| Compound | Symmetry | Case | Method | Remark | Result | measured |
|---|---|---|---|---|---|---|
| Nb₂WMoS₈ | Pmm2 | neutral Nb vacancy (site 2 of 2), 24-atom host supercell, chemical potentials taken from the elemental phases | SevenNet-0 (machine-learned potential) | doubtful: it includes the strain energy of another functional's geometry | energy of formation 4.58 eV | - |
| PbSnSeTe | R3m | (112̄0) surface plane, slab thickness = 8.7 Å | DFT-PBEsol | - | ⟨dNN⟩ 2.838 Å; distance between the top and bottom atomic planes of the slab 6.748 Å; smallest interatomic separation 2.752 Å | - |
| Al₃As₂Sb | P3m1 | Be at the Al position (next to 4 As), Be doping level: 3.7% | PW91 | - | calculated max. energy gap near EF 0.784 eV; calculated occupied-unoccupied gap 0.000 eV | - |
| delta-GaSe | P63mc | sheet, 4 layers | DFT (LDA) | - | electron effective mass m* 0.12 mₑ | - |
| InGaAlAs₃ | Pmm2 | neutral In vacancy (site 1 of 2), 24-atom host supercell, chemical potentials taken from the elemental phases | DFT-PBEsol | doubtful: it includes the strain energy of another functional's geometry | energy of formation 2.95 eV | - |
| PbBi | - | (010) slab, approximately 13 Å thick, indexed in the ordered unit cell, with Sn on the outermost Pb sites | DFT-PBEsol | - | ⟨dNN⟩ 3.230 Å; thickness excluding van der Waals radii 11.00 Å; distance from a substituted site to the nearest host atom in the film 3.302 Å | - |
| CsRbCl2 | P4/mmm | - | DFT-PBEsol | - | maximum phonon frequency at Γ (simulation cell) 128.4 cm^-1; CsCl–RbCl mixing energy (Fm3̄m endmembers as reference) 11.14 meV/atom | - |
| ZrO₂ | P4₂/nmc | (100) surface plane, slab thickness = 5.4 Å | rigid-ion Morse (force field) | doubtful | surface formation energy 2.53 J m⁻² | ZrO2 (tetragonal, P42/nmc): mean surface energy = 0.9 J/m² (powder, nanostructure, surface enthalpy, nanocrystalline, area from XRD crystallite size, oxide melt solution calorimetry) |
| GeSSe | P2/m | ultrathin sheet, 1 monolayer | DFT (r2SCAN) | doubtful: the gap is so narrow that the bands may be crossed or inverted | calculated smallest direct gap 0.374 eV | - |
| TaNb₃P₄ | C2 | Pb at the P position (site 3 of 3), sublattice concentration 1/16 | DFT-PBE | doubtful: it includes the strain energy of another functional's geometry | ΔE_sub 4.94 eV | - |
| BaSrTi2O6 | R3m | - | hybrid DFT (HSE06) | - | calculated bandgap 3.54 eV | BaSrTi2O6 (alloy, Pm-3m): band gap = 3.46 eV (film, optical absorption edge) |
| TiPdSi2 | P21/m | - | DFT-PBE | - | near-Fermi-level density of states (DOS, window half-width ≈ 0.2 eV) 0.333 states/eV per atom | - |